Computed values

DFT-PBEsol predicts that SrCa2PbO (space group P4/mmm) has a maximum zone-centre phonon frequency ω_max of the modelled cell of 309.5 1/cm.
DFT-r2SCAN gives a neutral O interstitial in NiAs-type SnCu (space group P63/mmc) (32-atom cell, Cu-rich) (remark: doubtful: it includes the strain energy of another functional's geometry) an E_f of -0.21 eV.
SCAN gives Ag2AuPt3 (space group P4/mmm) (remark: doubtful: it includes the strain energy of another functional's geometry) an excess enthalpy over a mechanical mixture of P4/mmm PtAu and P4/mmm PtAg of -37.30 meV per atom.
DFT (LDA) gives As6Ga5In (010) (space group Cm) (film 12.4 angstroms in thickness) a conduction band minimum below the vacuum level of 4.47 eV.
HSE06@PBE predicts that ClIn (100) (space group Cmcm) (film 8.6 angstroms in thickness) has an E_vac − E_VBM of 5.55 eV.
DFT-PBEsol gives C-site P (PC) (site 2 of 2) in 4H-CSi (substitution level 1/16) a cell length a of 3.122 Å, a lattice constant c of 10.22 Å, a mean dopant-site bond length (CN = 4) of 2.170 Å and a volume change per atom of 3.744 %.
DFT-PBE predicts that the (10-10) surface of Ir2AlSi2 (space group P-3m1) (3.6 Å film) (remark: doubtful: it includes the strain energy of another functional's geometry) has a surface energy σ of 1.94 J m⁻².
DFT-r2SCAN gives Si-site As (AsSi) (next to 2 Ni, 3 Si and 4 Ta) in NiSi4Ta3 (space group Pm) (As doping level: 12.5%) a N(E) within ~0.4 eV of E_F of 0.463 states/eV per atom.
vdW-DF2 predicts that the (100) surface of WGeSi (space group Cmmm) (7.0 Å film) has an electron work function of 4.38 eV.
DFT-PBEsol gives C2GeSi2Sn (11-20) (space group P3m1) (film 7.1 angstroms in thickness) (remark: doubtful: it includes the strain energy of another functional's geometry) a surface energy σ of 1.03 J m⁻².
MACE-MPA-0+D3(BJ) (machine-learned potential) predicts that Br-site Cl (ClBr) in CsCl-type BrK (substitution level 1/16) has a substitutional energy of -0.28 eV.
DFT-PBEsol gives β-TaNO (space group P21/c) a minimum atomic pair distance r_min of 2.011 Å.
DFT-PBE predicts that a neutral O interstitial (O_i) in SnTe4Zr (space group P3m1) (supercell size: 24 atoms, reference: pure elements) (remark: doubtful: it includes the strain energy of another functional's geometry) has an E_f of -2.30 eV.
DFT-r2SCAN predicts that neutral Ta on the Mo site (TaMo) in MoS4Ta (space group P-6m2) (24 atoms/cell) (remark: doubtful) has a N(E) within ~0.4 eV of E_F of 0.427 states/eV per atom.
DFT (LDA) gives KRb3Ta4O12 (space group Cm) an electron band mass of 2.83 m_e.
PET-OMat-S (machine-learned potential) predicts that CeIr2Si2 (space group I4/mmm) has an average volume per atom of 17.1 A^3/atom. As measured, it has a volume of 17.00 Å³/atom (diffraction).